First-principles data

| Crystal | Symmetry | Theory | Result | expt. |
|---|---|---|---|---|
| hexagonal Ti4Mn2AlC5 | P6_3/mmc | r2SCAN | D_calc 5.07 g/cm³; formation energy with respect to competing phases 2 meV/atom; cohesive energy 6.29 eV/atom; DOS at the Fermi level 0.23 per eV per atom | - |
| orthorhombic BeGa2SiN4 | Pmn2_1 | r2SCAN | D_calc 4.93 g/cm³; formation energy with respect to competing phases 30 meV/atom; cohesive energy 5.16 eV/atom | - |
| tetragonal SrLaFeMoO6 | P-42c | r2SCAN+U | total magnetic moment per atom 0.0 μ_B/atom | - |
| orthorhombic CrSbS3 | Pnma | HSE06 | computed band gap 1.7 eV | band gap = 0.9 eV (resistivity against temperature) |